Computed values

1. BaIn$_2$O$_4$ (I4$_1$/amd): EV93 computed band gap 2.21 eV; vs experimental value: BaIn2O4 (monoclinic, P21/c): band gap 2.8 eV (powder, diffuse reflectance)
2. luzonite AsCu$_3$S$_4$, ε_[100] = +2%, uniaxial: DFT-r2SCAN lattice constant c 10.40 Å, density 4.489 g/cm³, mean distance to the nearest neighbour 2.271 Å, shortest distance from Cu to its first shell of neighbours 2.272 Å, longest distance from Cu to its first shell of neighbours 2.306 Å, mean transverse strain -0.747 %; vs experimental value: unstrained AsCu3S4 (I-42m): c = 10.44 Å; unstrained AsCu3S4 (luzonite, I-42m): density 4.4 g/cm³ (specific gravity of mineral)
3. NOTa (I4$_1$md), (001) plane strained biaxially by -4.5%, remaining dimensions unchanged: DFT-PBEsol (remark: without LO-TO splitting) highest zone-center phonon frequency 877 cm-1; vs experimental value: unstrained NOTa (P21/c): highest zone-centre phonon 835 cm⁻¹ (powder, Raman at ambient conditions)
4. Pd2Cu3In (P-62m): DFT-r2SCAN density 10.00 g/cm³, mean distance to the nearest neighbour 2.654 Å, lattice constant a 4.779 Å, lattice constant c 4.351 Å, mean distance from the Pd site to its 12 nearest neighbours 2.705 Å
5. InP$_2$Ti$_4$Zn (P$\bar{6}$m2): DFT-r2SCAN density 5.192 g/cm³, mean distance to the nearest neighbour 2.512 Å, lattice constant a 3.395 Å, lattice constant c 13.90 Å, mean distance from the P site to its 6 nearest neighbours 2.391 Å
6. Cl$_2$I$_4$SnZr (P$\bar{1}$): DFT-r2SCAN volume 37.8 Å³/atom
7. Li4RaSb2 (R-3m): revTPSS formation energy -0.79 eV/atom
8. AgCoTe$_4$ (P2/m): BEEF-vdW formation energy -0.05 eV/atom
9. CdMg$_2$Se$_4$Zn (I$\bar{4}$2m): PBEsol+D3(BJ)+U volume 24.7 Å³/atom
10. TiRuNiAl (F-43m): rMS-RPBEl mean Fermi velocity 3.338 10⁵ m/s
11. MnRh$_4$Ta$_3$ (I4/mmm): HSE12s (remark: without LO-TO splitting) highest zone-center phonon frequency 250 cm-1
12. CrMgO$_4$ (P2$_1$/c): DFT-HSE06 volume 23.8 Å³/atom; vs experimental value: CrMgO4 (Cmcm): volume 11.78 Å³/atom (diffraction)
13. MnNi$_2$Pd (C2/m): AM05 density of states within about 0.4 eV of the Fermi level 1.173 states/eV per atom, spin polarisation near the Fermi level -1.65 %, largest spin moment on one atom 3.441 μB
14. AlCuTiZn (Pmmm), in the TiAuZnAl lattice: MS-B86bl density of states within about 0.2 eV of the Fermi level 0.732 states/eV per atom, mean Fermi velocity 3.632 10⁵ m/s
15. In$_4$SSe$_5$ (C2/m): PET-MAD-S 1.6 (machine-learned potential) lowest optical phonon at the zone centre (negative if imaginary) -34.19 cm⁻¹
16. As$_2$Si$_2$TaV (P4mm): DFT-HSE06 lowest optical phonon at the zone centre (negative if imaginary) 106.4 cm⁻¹
17. P$_2$PbSi (I$\bar{4}$2d): DFT-PBEsol volume 21.8 Å³/atom
18. InKMg$_2$S$_4$ (I$\bar{4}$2m), in the Mg$_2$AgInS$_4$ lattice: DFT-HSE06 computed smallest direct gap 3.892 eV
19. Al$_7$As$_5$InSb$_3$ (R3m): DFT-PBEsol volume 25.8 Å³/atom
20. CsLuO$_2$ (R$\bar{3}$m): DFT-PBEsol long-wavelength refractive index (mean over directions) 2.075, birefringence (extraordinary less ordinary index) -0.057
21. MgHg3Te4 (P-43m): revPBE0 computed band gap 1.40 eV
22. CaMgK2I6 (Pm): DFT (LDA) mean electron effective mass 0.34 m_e
23. CsCaI3 (Cmcm): DFT-PBEsol mean electron effective mass 0.63 m_e
24. CuInMgPt (F$\bar{4}$3m): DFT-r2SCAN formation energy -0.46 eV/atom
25. Al$_4$As$_2$NP (P$\bar{4}$2m), (001)-plane biaxial strain: +1%: DFT-HSE06 lowest optical phonon at the zone centre (negative if imaginary) 117.5 cm⁻¹
26. Pb2GeSn (Pmm2), at 4.5 GPa: HSEsol density of states within about 0.2 eV of the Fermi level 0.126 states/eV per atom
27. InPPd$_5$ (P4/mmm): AM05 volume 15.1 Å³/atom
28. AlB2-type B$_2$Sc: PET-OMAD-S (machine-learned potential) (remark: without LO-TO splitting) highest zone-center phonon frequency 767 cm-1
29. AlGaTi (P$\bar{6}$m2): DFT-HSE06 density of states within about 0.2 eV of the Fermi level 0.578 states/eV per atom, mean Fermi velocity 4.190 10⁵ m/s
30. Cu$_2$S$_3$Si (Cmc2$_1$), (010)-plane biaxial strain: +2.25%: PET-OMat-S (machine-learned potential) volume 18.3 Å³/atom
31. MgSc$_2$Se$_4$ (R$\bar{3}$m): rVV10 computed band gap 1.42 eV; vs experimental value: MgSc2Se4 (Fd-3m): optical gap 2.3 eV (a weak edge, below a stronger one near 2.8 eV, at 295 K, from a Tauc plot of absorption, on a powder)
32. HfLi$_2$Zn$_3$ (P4/mmm): DFT-HSE06 formation energy -0.13 eV/atom